Formula, Symmetry, Case, Theory, Remark, Calculated VBM–CBM gap [eV], observed
tetragonal LiTlSnP2, P-4m2, -, DFT (PBE), -, 0.00, -
rhombohedral MgGeN2, R3m, biaxially strained by +1.5% in the (0001) plane, DFT (PBEsol), doubtful: the gap is so narrow that the bands may be crossed or inverted, 0.06, "MgGeN2 (Pna21): band gap = 4.28 eV (film, optical transmittance)"
tetragonal HfZrO4, P-4m2, "-3% strain along the [001] axis, no transverse cell relaxation", HSE06@PBE, -, 6.04, -
rhombohedral PtGeSTe, R3m, -, DFT (PBEsol), -, 0.00, -
trigonal Ta2W2MoN5, P3m1, biaxially strained by +0.8% in the (0001) plane, DFT (PBEsol), -, 0.00, -
RbSbF6, R-3, on the lattice of RbAsF6, GW (G0W0@PBE), -, 9.69, -
orthorhombic Cs2PbO3, Cmc21, pressurized to 1 GPa, DFT (PBEsol), -, 1.64, -
Si5GeN8, Pm, -, HSE06@PBE, -, 5.44, -
tetragonal SnWO5, I4mm, -, HSE06@PBE, -, 4.02, -
monoclinic Sn3Sb2Te6, C2/m, biaxially strained by +1% in the (010) plane, DFT (PBEsol), -, 0.00, -
zinc-blende GeC, F-43m, "-2.25% biaxial strain in the (110) plane, other dimensions held", GW (G0W0@PBEsol), -, 2.11, -
tetragonal Pb2HfZrO6, P4/mmm, -, DFT (PBE), -, 2.43, -
spinel Cr3O4, Fd-3m, pressurized to 8 GPa, r2SCAN+rVV10, -, 0.00, -
BAlN2, C2, -, HSE06@PBE, -, 4.03, -
hexagonal Ti3CrMo2N6, P-6, -, r2SCAN meta-GGA, -, 0.00, -
SnGe, F-43m, at 3 GPa, AM05, -, 0.00, -
trigonal Sn4S7Te, P3m1, "(0001)-plane biaxial strain: +3%, cell clamped out of plane", PBE+D3(BJ), -, 0.00, -
rhombohedral KNaO8I2, R-3m, -, DFT (PBEsol), doubtful, 2.17, -
KLiTe2, P63/mmc, -, HSE06 hybrid DFT, -, 0.75, -
monoclinic Sc4InAlN6, C2/m, uniaxial [001] strain of -1%, PBE0, -, 2.73, -
Na2AgI3, P-3m1, +0.8% biaxial strain in the (0001) plane, HSE06@PBE, -, 3.57, -
orthorhombic Sc2PbZrO6, Pmn21, "+4.5% strain along the [100] axis, no transverse cell relaxation", DFT (PBE), -, 3.16, -
monoclinic ScB3O6, C2, -, DFT (PBEsol), -, 4.19, -
zinc-blende ZnS, -, -, GW (G0W0@PBE), -, 3.10, "band gap = 3.6 eV (sphalerite, at Γ)"